Calculated properties

Bi₃OTe₃ in P6₃/m, No. 176, (213̄1)-oriented surface by r2SCAN+rVV10 => electron work function 3.74 eV
RbLiBeTe₂ in Cmme, No. 67 by r2SCAN+rVV10 => formation energy -0.95 eV/atom
MgGeO₃ ilmenite by HSE06 => atomic volume 9.7 A^3/atom [expt.: volume = 9.67 Å³/atom (diffraction)]
Sc₂Ti₂O₇ in C2/m, No. 12 by r²SCAN => optical permittivity ε_opt 4.28, lowest optical phonon frequency 103 cm^-1, highest zone-centre vibrational frequency including the LO shift 998 cm^-1, reciprocal effective permittivity for polarons (1/ε∞ − 1/ε0) 0.1675
Li₃VCl₆ in C2, No. 5 by r²SCAN => density 2.36 g/cc, E_hull (compound itself excluded from the hull) 8 meV atom⁻¹, cohesive energy per atom 3.61 eV/atom
Ag2ZnSiSe3S in Cm, temperature: 900, bands: hse06, doping: 19 by r2SCAN's bands fitted to HSE06's (with spin-orbit coupling) => HSE06+SOC band gap of the bands used (negative for band overlap) 1.51 eV
TbPdSb₂ in P4/nmm, No. 129 by r²SCAN => intrinsic (phonon-limited) resistivity along the easy transport direction at 300 K 33.20 μΩ cm
LiTaSe₃ in C2, No. 5 by r2SCAN+rVV10 => shear modulus μ 18 GPa, Young modulus 45 GPa
Pm₄HgS₂ in R3̄m, No. 166 by r2SCAN+rVV10 => density 7.38 g/cc, E_hull (compound itself excluded from the hull) 102 meV atom⁻¹, N(EF) 0.45 per eV per atom
MnCo₅Ga₄ in P4/mmm, No. 123 by r²SCAN => net magnetization 0.48 Bohr magnetons per atom
wurtz-stannite Cu₂CdSiSe₄ by r²SCAN => max. principal κL (300 K, BTE, r2SCAN) 3.26 W/(m K)
D019 Mg₃Sn by r²SCAN => shear modulus μ 15 GPa, Young modulus 40 GPa
BaAu₂Cd₃ in C2/m, No. 12 by r²SCAN => atomic volume 25.7 A^3/atom
Ba₃ThSe₇ in Imm2, No. 44 by r2SCAN+rVV10 => max. principal κL (300 K, BTE, r2SCAN) 1.76 W/(m K)
Sc₂Pd in Fd3̄m, No. 227 by Meep, on r2SCAN => wire grid polarizer contrast ratio at 365 nm 26.4 dB, TM transmittance of the wire-grid polarizer at 365 nm 65 %
Cu2MgSiO5 in C2/m, temperature: 300 by r2SCAN+U (remark: without scattering by spins) => lattice thermal conductivity along the most conductive direction at 300 K (BTE, r2SCAN+U) 10.28 W/(m K), average lattice thermal conductivity of the isotopically pure crystal at 300 K (BTE, r2SCAN+U) 6.56 W/(m K), lattice thermal conductivity along the a axis at 300 K from the Boltzmann transport equation with r2SCAN+U 6.69 W/(m K), b-axis lattice thermal conductivity κl at T = 300 K from Boltzmann transport theory at the r²SCAN+U level 5.25 W/(m K), c-axis lattice thermal conductivity at 300 K from the Boltzmann transport equation with r2SCAN+U 10.00 W/(m K)
Cu2CdIn2Se5 in Cm by HSE06 => atomic volume 25.7 A^3/atom
Mg₂VN₃ in Cmc2₁, No. 36 by r²SCAN (remark: without LO-TO splitting) => highest-frequency Γ mode without LO–TO splitting 871 cm^-1
CuSbS₃ in R3̄, No. 148 by Boltzmann equation in r2SCAN+rVV10 => off-diagonal share of the lattice thermal conductivity at 300 K from r2SCAN Boltzmann transport 0.89 %, ratio of maximum to minimum directional lattice thermal conductivity at 300 K from the Boltzmann transport equation with the r2SCAN functional 7.99, smallest principal value of the lattice thermal conductivity tensor at 300 K from r²SCAN with van der Waals interactions 2.20 W/(m K), r2SCAN+vdW average phonon linewidth-to-frequency ratio at 300 K 2.0 %, orientation-averaged phonon thermal conductivity at 300 K from r²SCAN Boltzmann transport calculations 12.47 W/(m K)
CaSc₂Te₄ in C2/m, No. 12, temperature: 300, bands: hse06, carriers: holes, doping: 19 by AMSET without the carriers' screening of phonons (r2SCAN's bands fitted to HSE06's, with spin-orbit coupling) => μh (AMSET, 300 K) 135 cm² V⁻¹ s⁻¹, hole mobility μh at 300 K along the second-highest-mobility axis (AMSET) 162 cm² V⁻¹ s⁻¹, ratio of POP to total scattering rate for holes in the pristine crystal at T = 300 K 98 %, hole POP scattering rate at 300 K (undoped crystal) 47.4 per ps, hole drift mobility μ computed using AMSET at a carrier density of 10¹⁹ cm⁻³ and 300 K 84 cm² V⁻¹ s⁻¹, AMSET electrical conductivity at 300 K for a hole concentration of 10¹⁹ cm⁻³ 134 S/cm
GaAlAsP in R3m, No. 160 by evGW0 from r2SCAN => evGW0 direct band gap 2.51 eV
scheelite-type BaWO4 in I41/a by r2SCANh (remark: without LO-TO splitting) => highest-frequency Γ mode without LO–TO splitting 955 cm^-1 [expt.: highest zone-centre phonon = 926 cm⁻¹ (scheelite, single crystal, 300 K, Raman scattering)]
YCo₃ in R3̄m, No. 166, (101̄1)-oriented surface by r²SCAN => electron work function 2.87 eV
SrW2O6 in C2/m by r²SCAN => aa component of the lattice thermal conductivity tensor at 300 K (BTE with r2SCAN force constants) 7.57 W/(m K), BTE-calculated b-direction phonon thermal conductivity κph at 300 K in r2SCAN 7.35 W/(m K), phonon thermal conductivity along the c axis at 300 K from r2SCAN Boltzmann transport calculations 3.77 W/(m K), phonon mean free path at 50% cumulative lattice thermal conductivity at 300 K (BTE, r2SCAN) 23.1 nm, isotope-pure κph at T = 300 K, averaged over directions (BTE, r2SCAN) 6.25 W/(m K), four-phonon contribution to the total scattering rate of heat-carrying phonons at 300 K (BTE, r2SCAN) 4.8 %
Sc₃SiC in P4/mbm, No. 127 by r2SCAN, with independent particles => Im(ñ) of the film at 365 nm 2.62, real part of the film's complex refractive index at 365 nm 3.19
HfO₂ in P4₂/nmc, No. 137, (101)-oriented surface by r²SCAN => surface energy γ 1.31 J/m^2
chalcopyrite GaAlAs₂ by r2SCAN+rVV10, an upper bound => E_nonpolar − E_polar 0.0 meV atom⁻¹, ferroelectric switching barrier 0.0 meV atom⁻¹
Pr₂CuSi₂ in C2/m, No. 12 by r²SCAN (remark: 4f moments left out) => net magnetization 0.00 Bohr magnetons per atom
RaSiO3 in Pm-3m by r2SCAN, without spin-orbit coupling, over all directions => CBM effective mass 0.19 m0
HgBeSe₂ in I4̄2d, No. 122 by Boltzmann equation in r2SCAN => off-diagonal share of the lattice thermal conductivity at 300 K from r2SCAN Boltzmann transport 8.03 %, ratio of maximum to minimum directional lattice thermal conductivity at 300 K from the Boltzmann transport equation with the r2SCAN functional 1.14, smallest principal value of the lattice thermal conductivity tensor at 300 K from the Boltzmann transport equation with r²SCAN 1.43 W/(m K), mean phonon Γ/ω at 300 K (r2SCAN BTE) 3.20 %, orientation-averaged phonon thermal conductivity at 300 K from r²SCAN Boltzmann transport calculations 1.56 W/(m K)
Li₄Ni₃Sn(PO₄)₄ in Pm, No. 6 by r2SCAN+U => shear modulus μ 42 GPa, Young modulus 108 GPa
Ca₂MgPd₂ in Immm, No. 71, (112)-oriented surface by r²SCAN => electron work function 3.22 eV